Calculated properties

Within HSE06 hybrid DFT, the (11-20) surface plane of BaSnO3 (barium tin oxide) (space group R-3, No. 148) (thickness t = 5.7 Å) is found to have a calculated band gap of 4.01 eV. In experiments on bulk BaSnO3 (cubic perovskite, Pm-3m), the band gap is 2.95 eV (single crystal, optical transmission).

The (11-20) surface plane of InCdTiCl6 (space group P312, No. 149) (thickness t = 6.6 Å) was studied in HSE06 hybrid DFT, where its calculated band gap equals 2.98 eV.

Within vdW-DF2, LaHBr2 (space group P6_3/mmc, No. 194) is found to have a calculated band gap of 3.21 eV.

The (110) surface of Ca5Mg (space group P4/mmm) (11.1 Å film) was studied in HSE06 hybrid DFT, where its calculated band gap equals 0.00 eV.

Within r2SCAN+D3(BJ), a 2D slab of Mo2Se3Te (space group Pm, No. 6) (1L) (remark: doubtful: the gap is so narrow that the bands may be crossed or inverted) is found to have a calculated band gap of 0.10 eV. As measured, Mo2Se3Te (alloy, P63/mmc) has an optical gap of 1.42 eV (1 layer, photoluminescence peak).

Within sX-LDA, Ca4SbTe2Br (space group Cccm, No. 66) is found to have a calculated band gap of 0.94 eV.

Within HSE06 hybrid DFT, the (110) surface plane of PtCuAl (space group F-43m, No. 216) (thickness t = 6.1 Å) is found to have a calculated band gap of 0.00 eV.

Mg5Ta4 (space group I4/mmm, No. 139) was studied in AM05, where its calculated band gap equals 0.00 eV.

Within DFT (PBEsol), ZrTiGe2Te2 (space group P4mm, No. 99) is found to have a calculated band gap of 0.00 eV.

Within HSE12s, a slab cut parallel to the (100) plane of Y2Zn2Al (~10 Å thick, indexed on the ordered crystal's axes, outermost Y replaced by La) is found to have a calculated band gap of 0.00 eV.

Within PBE0@PBE, the (110) surface plane of cubic aluminum arsenide (thickness t = 10.0 Å) is found to have a calculated band gap of 2.09 eV. Experimentally, bulk AlAs (F-43m) has a band gap of 2.13 eV (indirect).

Within BEEF-vdW, the (11-20) surface plane of CsLiTlBi (space group R3m, No. 160) (thickness t = 7.3 Å) is found to have a calculated band gap of 0.51 eV.

Within r2SCAN+SOC, the (110) surface plane of In3Ga2Te5 (space group I4/mmm, No. 139) (thickness t = 6.1 Å) is found to have a calculated band gap of 0.00 eV.

Within HSE06+D3(BJ), PtPdSe4 (space group C2/m, No. 12) is found to have a calculated band gap of 0.00 eV.

Within SCAN, Sc5SiSe2S2 (space group C2/m) is found to have a calculated band gap of 0.00 eV.

Within HSE06 hybrid DFT, the (100) surface plane of Sc2Ni2Si (space group Immm, No. 71) (thickness t = 3.9 Å) is found to have a calculated band gap of 0.00 eV.